First-principles data

Task: estimate the HSE06@PBE result for the ordered In0.75Ga0.25P0.5As0.5(010) surface [Cm] (d_slab = 8.3 Å).
Answer: computed smallest direct gap 1.782 eV

Task: estimate the LDA (VWN) result for a sheet of WSeTe [P-3m1] (1L nanosheet).
Answer: computed smallest direct gap 1.406 eV

Task: estimate the HSE06 result for the alpha-GeTe(11-20) surface (d_slab = 6.3 Å).
Answer: computed smallest direct gap 1.123 eV

Q: What does HSE06 give for the KGaF4(100) surface [I-4m2] (d_slab = 7.4 Å) (remark: doubtful: the result may owe much to the strain of another method's geometry)?
A: The computed smallest direct gap is 7.355 eV.

Experiment gives bulk K2SiF6 (Fm-3m) an optical gap of 9.6 eV (powder, 7.3 K, exciton peak in synchrotron VUV luminescence excitation spectrum).
Task: estimate the GGA-PBEsol result for the (110) surface of cubic K2SiF6 [Fm-3m] (8.6 Å film).
Answer: computed smallest direct gap 6.866 eV

Experiment gives bulk GaPO4 (P3121) a band gap of 7.1 eV.
Q: What does HSE06 give for the GaPO4(100) surface [I-4] (d_slab = 9.9 Å)?
A: The computed smallest direct gap is 5.105 eV.

Task: estimate the r²SCAN result for the (010) surface of GaAl2AsSb2 [Imm2] (6.4 Å film).
Answer: computed smallest direct gap 0.667 eV

Q: What does SCAN give for Ga3P2As [Imm2]?
A: The computed smallest direct gap is 1.449 eV.

Experiment gives MgSiN2 (Pna21) a smallest direct gap of 6.35 eV (film, optical transmittance).
Task: estimate the GGA-PBEsol result for MgSiN2 [P3m1].
Answer: computed smallest direct gap 1.531 eV

As measured, bulk SnS2 (CdI2 type (C6), P-3m1) has a smallest direct gap of 2.88 eV (direct transition, optical absorption).
Q: What does PBEsol+D3(BJ) give for a sheet of 2H-SnS2 (5-layer)?
A: The computed smallest direct gap is 1.587 eV.

Q: What does HSE06@PBE give for the InGa2P3(110) surface [Cmc2_1] (d_slab = 3.9 Å)?
A: The computed smallest direct gap is 2.976 eV.

Task: estimate the HSE06 result for the In3PAsSb(010) surface [Imm2] (d_slab = 6.6 Å).
Answer: computed smallest direct gap 1.260 eV